Simulation summary

Compound	Symmetry	Case	Theory	Remark	Result	expt.
Al2PAs	P3m1, No. 156	-1.2% (11-20) biaxial strain	PBE	-	mean atomic volume 21.9 Å3/atom	-
Ga	Cmce, No. 64	-	r2SCAN	-	room-temperature resistivity 14.2 μΩ·cm	resistivity 13.6 μΩ cm (polycrystal, 273 K, handbook value)
Cu	-	12 GPa	PBEsol	-	calculated VBM–CBM gap 0.00 eV	Cu (Fm-3m) at ambient pressure: band gap 0 eV (a metal, no gap)
HfWMoC3	P3m1	-	PET-OMAD-S (machine-learned potential)	-	bulk modulus K 290 GPa	-
L12 Ir3Zr	-	-	TPSS	-	near-Fermi-level density of states (DOS, window half-width ≈ 0.2 eV) 0.664 states/eV per atom; average vF 5.277 10⁵ m/s	-
AlBNP	P3m1, No. 156	under biaxial strain of +2.4% in the (0001) plane, other dimensions fixed	PBEsol	-	avg. NN distance rNN 1.788 angstrom; shortest B–neighbor distance in the first coordination shell 1.600 angstrom; maximum first-shell bond length around boron 1.600 angstrom	-
cubic TaKO3	-	-2% (001) biaxial strain	PET-OMAD-S+D3(BJ) (machine-learned potential)	-	mean atomic volume 12.0 Å3/atom	unstrained TaKO3 (Pm-3m): volume 12.69 Å³/atom (298 K, diffraction)
InAlP2	P-4m2	+2.4% biaxial strain in the (100) plane	GW (G0W0@PBEsol)	-	calculated VBM–CBM gap 1.95 eV	Al0.5In0.5P (alloy, F-43m): smallest direct gap 2.69 eV (film, 5 K)
B2NP	P3m1	-	PET-OMAD-S (machine-learned potential)	without LO-TO splitting	highest phonon wavenumber at q = 0 (without LO–TO splitting) 971 1/cm	-
Cs2GeCl6	Fm-3m, No. 225	-	PBEsol	without LO-TO splitting	highest phonon wavenumber at q = 0 (without LO–TO splitting) 295 1/cm	-
B2AsSb	R3m, No. 160	under uniaxial strain of +1.5% in the [0001] direction	PET-OMat-S+D3(BJ) (machine-learned potential)	-	mean atomic volume 15.9 Å3/atom	-
HgRb2O2	I4/mmm, No. 139	-	PBEsol	-	lowest Γ-point phonon frequency excluding acoustic modes (imaginary reported as negative) 60.74 1/cm; κ_lat ⊥ c at 300 K 1.508 W/mK	-
ZnKP	P63/mmc, No. 194	-	PET-OMAD-S (machine-learned potential)	-	mean atomic volume 23.7 Å3/atom	volume 24.48 Å³/atom (diffraction)
rock-salt TaC	-	16 GPa	PBEsol	-	dimensionless electron–phonon coupling λel-ph 0.670; mean free path of electrons at 300 K 5.799 nm	TaC (Fm-3m) at ambient pressure: electron–phonon coupling constant 0.62
K2MgC2O6	R-3m	-	LDA	doubtful: it includes the strain energy of another functional's geometry	ΔEf -2.19 eV per atom	-
B2 YZn	Pm-3m	-3% uniaxial strain along [001]	LDA	-	calculated VBM–CBM gap 0.00 eV	unstrained YZn (Pm-3m): band gap 0 eV (a metal, no gap)
HInO2	Pmn21	-	r²SCAN+rVV10	-	mean atomic volume 9.9 Å3/atom	volume 9.80 Å³/atom (diffraction)
AlCu2Ti	P4mm, No. 99	-	PBEsol	-	room-temperature resistivity 23.6 μΩ·cm	-
PtCuAl	P3m1	-	SevenNet-0 (machine-learned potential)	without LO-TO splitting	highest phonon wavenumber at q = 0 (without LO–TO splitting) 410 1/cm	-
ε-HfH2	I4/mmm	-	r2SCAN	doubtful	average vF 5.437 10⁵ m/s	-
Al2IrRh	P4/mmm, No. 123	-	PBE	-	mean atomic volume 13.6 Å3/atom	-
BaGeF6	R-3m, No. 166	-	LDA	-	calculated lowest direct bandgap 5.770 eV	-
Al2Cu	P4/mmm, No. 123	-	PBEsol	-	near-Fermi-level density of states (DOS, window half-width ≈ 0.2 eV) 0.293 states/eV per atom; Drude plasma energy ħω_p averaged over directions 7.995 eV; ωp (basal plane) 7.515 eV; Drude plasma energy ħω_p along the c axis 8.879 eV; bulk resistivity × MFP, directional mean 9.355 10⁻¹⁶ Ω m²; basal-plane resistivity scaling figure of merit (ρ0λ) 10.33 10⁻¹⁶ Ω m²	-
CsCl-type AgSc	-	-	PET-OMAD-S (machine-learned potential)	-	bulk modulus K 85 GPa	-
Mg2Si	Fm-3m, No. 225	under uniaxial strain of +3% in the [001] direction	HSE03	-	calculated VBM–CBM gap 0.37 eV	unstrained Mg2Si (antifluorite, Fm-3m): band gap 0.77 eV (0 K)
NbTi3N4	P4/mmm, No. 123	-	GFN1-xTB (tight binding)	without LO-TO splitting	highest phonon wavenumber at q = 0 (without LO–TO splitting) 460 1/cm	-
GaYN2	P-4m2, No. 115	-	LAK	-	lowest Γ-point phonon frequency excluding acoustic modes (imaginary reported as negative) 177.2 1/cm	-
half-Heusler SnCoTa	F-43m, No. 216	-	GW (G0W0@PBE)	-	calculated lowest direct bandgap 1.953 eV	-
TiAlC2	R-3m, No. 166	-	PW91	-	ΔEf -0.19 eV per atom	-
Na3As-type Na3P	-	-2% (0001) biaxial strain	PET-MAD-S 1.6 (machine-learned potential)	-	elastic strain energy 4.603 meV atom⁻¹; average in-plane stress (σxx + σyy)/2 (tensile > 0) -1.680 GPa	-
ZnMgSe2	R-3m, No. 166	-	PBE	-	calculated lowest direct bandgap 0.665 eV	-
C15 V2Ta	-	-	r2SCAN	-	near-Fermi-level density of states (DOS, window half-width ≈ 0.2 eV) 1.296 states/eV per atom; Drude plasma energy ħω_p averaged over directions 3.231 eV; bulk resistivity × MFP, directional mean 8.742 10⁻¹⁶ Ω m²	-